| Compound | Space group | measured | Theory | Result |
|---|---|---|---|---|
| hexagonal Sn<sub>3</sub>Sc<sub>5</sub> | P6<sub>3</sub>/mcm, No. 193 | volume 22.85 Å³/atom (diffraction) | r2SCAN meta-GGA | volume 23.4 A^3/atom |
| Ni3B | Pnma | volume 9.48 Å³/atom (293 K, diffraction) | PET-OMATPES (a learned potential that was trained on r2SCAN), at its own relaxed structure and not DFT's | volume 9.2 A^3/atom |
| monoclinic potassium lead chloride (KPb<sub>2</sub>Cl<sub>5</sub>) | P2<sub>1</sub>/c, No. 14 | - | DFT-LDA | elastic stiffness c33 42.3 GPa; elastic stiffness c44 13.5 GPa; elastic stiffness c66 17.9 GPa |
| alpha-BFO | - | volume 12.40 Å³/atom (10 K, diffraction) | optB86b-vdW | volume 12.3 A^3/atom |
| Ca2CuO3 | Immm | ordered moment 0.09 μB (quasi one-dimensional corner-sharing Cu-O chain structure, single crystal, for Cu, zero-field muon spin relaxation) | r2SCAN meta-GGA | spin moment at the Cu site 0.48 μ_B |
| fluorite-type LuH2 | Fm-3m | formation enthalpy -208 kJ/mol | BEEF-vdW | E<sub>form</sub> -0.58 eV atom⁻¹ |
| helvine (Mn<sub>4</sub>Be<sub>3</sub>Si<sub>3</sub>O<sub>12</sub>S) | - | - | r2SCANh | calculated energy gap 4.43 eV |
| orthorhombic europium manganite (EuMnO<sub>3</sub>) | Pnma, No. 62 | - | AM05 | modulus of elasticity in shear (isotropic) 75.1 GPa; polycrystalline Young's modulus E 195 GPa; isotropic Poisson ratio ν 0.298; elastic stiffness c11 230 GPa; elastic stiffness c12 101 GPa; elastic stiffness c13 115 GPa |
| L10 titanium aluminide | - | TiAl (tetragonal P4/mmm): a = 2.831, c = 4.067 Å (phase in multiphase Ta-doped Ti-Al alloy, XRD Rietveld refinement) | r2SCAN meta-GGA | a-axis length 2.810 Å; unit-cell edge length c 4.075 Å |
| Y-124 (Y-124) | - | - | r2SCAN+D4 | elastic stiffness c33 201 GPa; elastic stiffness c44 18.1 GPa; elastic stiffness c66 60.4 GPa |
| TlAgTe2 | I-4m2 | volume 29.23 Å³/atom (diffraction) | vdW-DF3-opt2 | volume 29.1 A^3/atom |
| CsCl-type cesium iodide | Pm-3m, No. 221 | formation enthalpy -351 kJ/mol (298 K, thermochemical tables) | HSE06+D3 | E<sub>form</sub> -1.77 eV atom⁻¹ |
| rocksalt potassium bromide | - | Debye temperature 185 K (calorimetric) | r2SCAN0 | Debye temperature T<sub>D</sub> 179 K |
| Sr2CuO2Cl2 | I4/mmm | static permittivity 8.3 (quoted experimental value) | r2SCAN+rVV10, with HSE06's ε∞ | ε<sub>s</sub> 9.2 |
| KTaO3 | Pm-3m | band gap 3.6 eV (powder, diffuse reflectance absorption spectroscopy) | r2SCANh | calculated energy gap 3.43 eV |
| Fe<sub>2</sub>Ca<sub>3</sub>Si<sub>3</sub>O<sub>12</sub> garnet | - | C44 85 GPa (andradite, garnet, single crystal, 298 K, 96 mol% andradite) | HSEsol | elastic stiffness c33 297 GPa; elastic stiffness c44 85.1 GPa; elastic stiffness c66 85.1 GPa |